Calculations on InAl2GaAsBi3 (Pm) (at 2 GPa) with GGA-PBEsol (remark: without LO-TO splitting) yield a highest-frequency Γ mode without LO–TO splitting of 321 1/cm.

Calculations on manganese disulfide (P-3m1) with BEEF-vdW (remark: without LO-TO splitting) yield a highest-frequency Γ mode without LO–TO splitting of 351 1/cm. Measurements on MnS2 (pyrite, Pa-3) find a highest zone-centre phonon of 480 cm⁻¹ (powder, Raman scattering in diamond anvil cell).

With PET-OMat-S (machine-learned potential), we obtain for LiVCoAl (F-43m) (biaxially strained by -1.2% in the (001) plane) (remark: without LO-TO splitting) a highest-frequency Γ mode without LO–TO splitting of 520 1/cm.

With GGA-PBEsol, we obtain for BaAg2TiF8 (P2/m) (at 4 GPa) (remark: without LO-TO splitting) a highest-frequency Γ mode without LO–TO splitting of 586 1/cm.

Calculations on GeSi2 (I41/amd) with r²SCAN (remark: without LO-TO splitting) yield a highest-frequency Γ mode without LO–TO splitting of 491 1/cm.

With r²SCAN, we obtain for In<sub>3</sub>P<sub>2</sub>As (Pmn2<sub>1</sub>) (remark: without LO-TO splitting) a highest-frequency Γ mode without LO–TO splitting of 334 1/cm.

Calculations on ScAgS2 (C2) with r²SCAN (remark: without LO-TO splitting) yield a highest-frequency Γ mode without LO–TO splitting of 320 1/cm.

Calculations on ordered Mg<sub>0.4</sub>Cd<sub>0.2</sub>Zn<sub>0.4</sub>Te (I-4m2) with PET-MAD-S 1.6 (machine-learned potential) (remark: without LO-TO splitting) yield a highest-frequency Γ mode without LO–TO splitting of 304 1/cm.

With r²SCAN, we obtain for titanium monoselenide (P6<sub>3</sub>/mmc) (-0.5% uniaxial strain parallel to [0001]) (remark: without LO-TO splitting) a highest-frequency Γ mode without LO–TO splitting of 267 1/cm.

Calculations on molybdenum triboride (R-3m) with HSE12s (remark: without LO-TO splitting) yield a highest-frequency Γ mode without LO–TO splitting of 995 1/cm.

With PET-MAD-S 1.6 (machine-learned potential), we obtain for Ag<sub>2</sub>Pt<sub>5</sub> (I4/mmm) (at the lattice parameters of Ag<sub>2</sub>Ru<sub>5</sub>) (remark: without LO-TO splitting) a highest-frequency Γ mode without LO–TO splitting of 221 1/cm.

Calculations on La<sub>2</sub>AsTe (P4/mmm) with SevenNet-0 (machine-learned potential) (remark: without LO-TO splitting) yield a highest-frequency Γ mode without LO–TO splitting of 139 1/cm.

Calculations on NiC<sub>2</sub>N<sub>2</sub>SeS (Cm) (-1.5% uniaxial strain parallel to [010]) with rVV10 (remark: without LO-TO splitting) yield a highest-frequency Γ mode without LO–TO splitting of 2107 1/cm.

With rev-vdW-DF2, we obtain for AgCN (P6mm) (remark: without LO-TO splitting) a highest-frequency Γ mode without LO–TO splitting of 2244 1/cm. In the lab, AgCN (R3m) shows a highest zone-centre phonon of 2164 cm⁻¹ (powder, infrared spectroscopy).

Calculations on TaRuN (P4/nmm) with GGA-PBEsol (remark: without LO-TO splitting) yield a highest-frequency Γ mode without LO–TO splitting of 582 1/cm.

Calculations on Ca<sub>2</sub>Se<sub>3</sub> (I4<sub>1</sub>md) with GGA-PBEsol (remark: without LO-TO splitting) yield a highest-frequency Γ mode without LO–TO splitting of 225 1/cm.